{"compound": "HfZrCN", "space_group": "R3m, rhombohedral", "system": "neutral N antisite on the C site, 28-atom cell", "method": "DFT-PBEsol", "DOS near EF (about ±0.4 eV) [states/eV per atom]": 0.238}
{"compound": "MgYLu", "space_group": "C2", "method": "revPBE", "theoretical band gap [eV]": 0.0}
{"compound": "2H-molybdenum diselenide", "system": "neutral Se vacancy defect, 24-atom cell", "experimental value": "undoped MoSe2 (2H, P63/mmc): band gap = 1.1 eV (bulk, indirect)", "method": "HSE06@PBE", "theoretical maximum bandgap in the neighbourhood of the Fermi energy [eV]": 0.757, "theoretical E_LUMO − E_HOMO [eV]": 0.757}
{"compound": "SnSiGe₂O₈", "space_group": "P2, monoclinic", "method": "rigid-ion Morse (force field)", "bulk elastic modulus [GPa]": 203}
{"compound": "HfTiSi2", "space_group": "Pmn21", "system": "(100) surface, 7.4 Å film", "method": "revPBE", "DOS near EF (about ±0.2 eV) [states/eV per atom]": 0.616}
{"compound": "TiGe₂O₆", "space_group": "C2, monoclinic", "system": "(001) slab, 17.6 Å film", "method": "LDA+U", "valence band maximum below the vacuum level [eV]": 8.4}
{"compound": "InGa₃As₄", "space_group": "Amm2, orthorhombic", "system": "Hg incorporated on the In sublattice, 1 in 4", "method": "DFT-PBEsol", "remark": "doubtful: it includes the strain energy of another functional's geometry", "substitutional energy [eV]": 1.1}
{"compound": "NbCd₃", "space_group": "Pm3̄m, cubic", "system": "(111) slab, 12.2 Å film", "method": "BLYP", "DOS near EF (about ±0.2 eV) [states/eV per atom]": 1.048}
{"compound": "r-boron nitride", "system": "nanosheet, 1 layer", "experimental value": "BN (cubic, F-43m): electron affinity = -0.3 eV", "method": "DFT (LDA)", "E_vac − E_CBM [eV]": 1.5}
{"compound": "Ga₈Se₅S₃", "system": "nanosheet", "method": "DFT-PBE", "electron band mass [m₀]": 0.19}
{"compound": "zirconium titanate (ZrTiO₄)", "space_group": "P2/c, monoclinic", "system": "(001) slab, 7.6 Å film", "method": "DFT-PBEsol", "valence band maximum below the vacuum level [eV]": 6.2}
{"compound": "InGa₃Al₂As₆", "space_group": "Pm, monoclinic", "method": "DFT-r2SCAN", "ΔHf [eV per atom]": -0.5}
{"compound": "InAlPAs", "space_group": "R3m, rhombohedral", "system": "Zn incorporated on the In sublattice, 1 in 7", "method": "WC", "remark": "doubtful: it includes the strain energy of another functional's geometry", "substitutional energy [eV]": 0.8}
{"compound": "NbSiAs", "space_group": "P4/nmm, tetragonal", "experimental value": "volume = 16.04 Å³/atom (diffraction)", "method": "DFT-PBEsol", "cell volume per atom [A^3/atom]": 16}
{"compound": "SnGeC₂", "space_group": "P2₁/m, monoclinic", "method": "DFT-PBE", "mean Ge–neighbor distance (3 nearest neighbors) [Å]": 2.047, "mean Sn–neighbor distance (3 nearest neighbors) [Å]": 2.210}
{"compound": "wurtzite AlN", "space_group": "P63mc", "system": "neutral Al vacancy, 36-atom cell", "experimental value": "undoped AlN (wurtzite, P63mc): band gap = 6.2 eV (298 K)", "method": "HSE06@PBE", "theoretical maximum bandgap in the neighbourhood of the Fermi energy [eV]": 3.173, "theoretical E_LUMO − E_HOMO [eV]": 0.806, "net spin magnetic moment per cell [μ_B]": 3, "largest local magnetic moment (spin contribution) [μ_B]": 0.226}